Computed values

orthorhombic Fe1 S1 Te1 [Pmn21] by MACE-MPA-0 (machine-learned potential) (remark: doubtful: it relaxed to a cell whose proportions differ from the given one's by over 8%) → formation energy -0.22 eV per atom
W [Im-3m], (111) surface, 10.9 Å film by PBEsol → density of states within about 0.2 eV of the Fermi level 0.471 states/eV per atom
MnSb2F12 [P-1], sheet, 2 layers by HSE06 → calculated band gap 4.47 eV
magnesium monoxide by WC → calculated widest gap near the Fermi level 4.407 eV, calculated gap between filled and empty levels 4.407 eV [experiment: band gap = 7.8 eV]
zinc-blende SiGe, (110) surface plane, 9.9 Å layer with hydrogen surface passivation by PBE → ionization potential 4.53 eV
monoclinic Mo1 Se1 Te1 [Cm], two-dimensional structure, 3 ML by HSE06 (remark: doubtful) → electron affinity 3.74 eV
Co2GeSi [P21], (001) surface, 4.5 Å film by LDA (remark: doubtful: it includes the strain energy of another functional's geometry) → surface energy 2.30 J/m²
trigonal Cr1 N3 Ti2 [P-3m1], Sn_{Cr} center, substituted fraction x = 1/4 by PBEsol → lattice constant a 2.997 Å, lattice constant c 7.248 Å, mean distance from the doped site to its 6 nearest neighbours 2.135 Å, change in volume per atom 4.534 %
orthorhombic tantalum(V) oxide [Pmmn], (010) surface plane, slab thickness = 19.5 Å by PBE → electron affinity 4.56 eV [experiment: Ta2O5 (phase not stated): electron affinity = 3.3 eV]
rhombohedral Ga1 In1 S2 [R3m], two-dimensional structure, 1 monolayer by optB88-vdW (remark: doubtful) → electron affinity 4.83 eV
monoclinic Ag1 Al1 S1 Se1 [Cc] by PBE → lattice constant a 8.318 Å, lattice constant b 8.331 Å, lattice constant c 6.759 Å, density 4.365 g/cm³, mean distance to the nearest neighbour 2.386 Å, β of the conventional cell 127.0 °
orthorhombic indium orthotantalate [Cmcm] by revPBE → calculated band gap 2.86 eV